Calculated properties

Within GGA-PBEsol, cubic MgLu$_2$O$_4$ in Fd-3m is found to have a lowest zone-center optical phonon frequency (negative if imaginary) of 51.99 cm^-1, a mean high-frequency relative permittivity of 3.885, a n$_{avg}$ (long-wavelength limit, mean over directions) of 1.971 and an optical anisotropy Δn (n$_e$ − n$_o$) of 0.000.

tetragonal CaSeO$_4$ in I4$_1$/amd was studied in r²SCAN, where its lowest zone-center optical phonon frequency (negative if imaginary) equals 63.49 cm^-1, its κ$_l$,avg (300 K) equals 5.998 W/m·K, its in-plane (⊥ c) lattice thermal conductivity at 300 K equals 5.332 W/m·K, its lattice thermal conductivity in the c direction at 300 K equals 7.331 W/m·K and its mean phonon thermal conductivity κ$_{ph}$ at 300 K, excluding phonon-isotope scattering equals 6.050 W/m·K.

Within r2SCAN+D3(BJ), W4S3Se5 in P3m1 (+2.4% biaxial strain in the (0001) plane, other dimensions held) is found to have a lowest zone-center optical phonon frequency (negative if imaginary) of 14.56 cm^-1.

tetragonal LaRu$_2$SiAs in I4mm (-0.5% biaxial strain in the (001) plane) was studied in GGA-PBEsol, where its lowest zone-center optical phonon frequency (negative if imaginary) equals 120.4 cm^-1.

In2Al3As3Sb2 in Imm2 was studied in r²SCAN, where its lowest zone-center optical phonon frequency (negative if imaginary) equals 38.29 cm^-1.

Ca2Tl3Al in Cm was studied in MACE-MPA-0 (machine-learned potential), where its lowest zone-center optical phonon frequency (negative if imaginary) equals 28.95 cm^-1.

tetragonal Sr$_3$Sc$_2$O$_6$ in I4/mmm (-2.4% biaxial strain in the (001) plane) was studied in GGA-PBEsol, where its lowest zone-center optical phonon frequency (negative if imaginary) equals 77.16 cm^-1, its mean high-frequency relative permittivity equals 4.120, its n$_{avg}$ (long-wavelength limit, mean over directions) equals 2.030 and its optical anisotropy Δn (n$_e$ − n$_o$) equals -0.023.

Within GGA-PBEsol, zinc-blende Si$_{0.5}$Ge$_{0.5}$ (+2.4% biaxial strain in the (111) plane) is found to have a lowest zone-center optical phonon frequency (negative if imaginary) of 386.6 cm^-1, a κ$_l$,avg (300 K) of 93.66 W/m·K, an in-plane (⊥ c) lattice thermal conductivity at 300 K of 92.92 W/m·K, a lattice thermal conductivity in the c direction at 300 K of 95.15 W/m·K and a mean phonon thermal conductivity κ$_{ph}$ at 300 K, excluding phonon-isotope scattering of 133.2 W/m·K.

Within r²SCAN, ZnAs in Pbca (at 8 GPa) is found to have a lowest zone-center optical phonon frequency (negative if imaginary) of 52.93 cm^-1, a κ$_l$,avg (300 K) of 4.785 W/m·K and a mean phonon thermal conductivity κ$_{ph}$ at 300 K, excluding phonon-isotope scattering of 4.818 W/m·K. As measured, ZnAs (Pbca) at ambient pressure has a thermal conductivity of 2 W/(m K) (295 K, total conductivity measured at 2-400 K).

Within r²SCAN, rhombohedral MgIn$_2$TiO$_6$ in R3 is found to have a lowest zone-center optical phonon frequency (negative if imaginary) of 136.4 cm^-1.

Within r2SCAN+D3(BJ), HfTeS4 in C2/m is found to have a lowest zone-center optical phonon frequency (negative if imaginary) of 28.44 cm^-1.

Within PET-OMat-S (machine-learned potential), Ti2Mo2Rh in I4/mmm is found to have a lowest zone-center optical phonon frequency (negative if imaginary) of 119.1 cm^-1.

Within MACE-MPA-0+D3(BJ) (machine-learned potential), fluorite-type SrCl$_2$ (-1.6% uniaxial strain along [110]) is found to have a lowest zone-center optical phonon frequency (negative if imaginary) of 131.3 cm^-1.

trigonal ZrV$_2$S$_3$Se$_3$ in P3m1 was studied in r2SCAN+D3(BJ), where its lowest zone-center optical phonon frequency (negative if imaginary) equals -133.6 cm^-1.

Within r²SCAN, B1 GaN (-1% biaxial strain in the (111) plane) is found to have a lowest zone-center optical phonon frequency (negative if imaginary) of 273.1 cm^-1.

Al2C in P-3m1 was studied in HSE06+D3(BJ), where its lowest zone-center optical phonon frequency (negative if imaginary) equals 311.7 cm^-1.

tetragonal Bi$_2$O$_2$Se in I4/mmm (+1.5% shear strain between [001] and [110]) was studied in HSE, where its lowest zone-center optical phonon frequency (negative if imaginary) equals 22.04 cm^-1.

tetragonal SnPb$_2$CGe$_2$ in I-4m2 (+3.6% shear strain between [001] and [110]) was studied in MACE-MPA-0 (machine-learned potential), where its lowest zone-center optical phonon frequency (negative if imaginary) equals 47.58 cm^-1.

Within PET-MAD-S 1.6 (machine-learned potential), trigonal Ga$_2$AlN$_2$As in P3m1 is found to have a lowest zone-center optical phonon frequency (negative if imaginary) of 78.13 cm^-1.

tetragonal Co$_2$TaSi$_2$ in I4/mmm was studied in r²SCAN, where its lowest zone-center optical phonon frequency (negative if imaginary) equals 128.4 cm^-1.

Within GGA-PBEsol, HgCdZn2Te4 in P-4m2 is found to have a lowest zone-center optical phonon frequency (negative if imaginary) of 26.67 cm^-1, a κ$_l$,avg (300 K) of 2.508 W/m·K, an in-plane (⊥ c) lattice thermal conductivity at 300 K of 2.874 W/m·K and a mean phonon thermal conductivity κ$_{ph}$ at 300 K, excluding phonon-isotope scattering of 2.536 W/m·K.

MgB2C2 in Pnnm (+5.4% shear strain between [010] and [001]) was studied in r²SCAN, where its lowest zone-center optical phonon frequency (negative if imaginary) equals 150.7 cm^-1, its mean high-frequency relative permittivity equals 7.731 and its n$_{avg}$ (long-wavelength limit, mean over directions) equals 2.780.

Within r²SCAN, cubic BAs in F-43m (+0.8% uniaxial strain along [110]) is found to have a lowest zone-center optical phonon frequency (negative if imaginary) of 690.4 cm^-1.

tetragonal SrCaSb in I4/mmm (at 2 GPa) was studied in BEEF-vdW, where its lowest zone-center optical phonon frequency (negative if imaginary) equals 64.04 cm^-1.